| compound | symmetry | method | computed band gap [eV] | experimental value |
|---|---|---|---|---|
| CaAg₂O₄ | No. 88 | DD-r2SCANH with spin-orbit coupling | 2.4 | - |
| Mg(IO₃)₂ | No. 4 | HSE06 | 5.0 | - |
| Bi₁₇In₆SbO₃₆ | No. 1 | r2SCANh | 3.3 | - |
| ordered AgTe₀.₅S₁.₅ | No. 9 | DD-r2SCANH with spin-orbit coupling | 2.3 | - |
| LiCu₅B₁₂O₂₄ | No. 82 | r²SCAN | 0.0 | - |
| chalcopyrite CdGeAs₂ | No. 122 | r²SCAN | 0.1 | band gap = 0.57 eV |
| TlBa₁₆Al₃₁O₆₄ | No. 1 | HSE06 | 4.7 | - |
| AuIn7Te4Se16 | I-4 | HSE06 | 0.5 | - |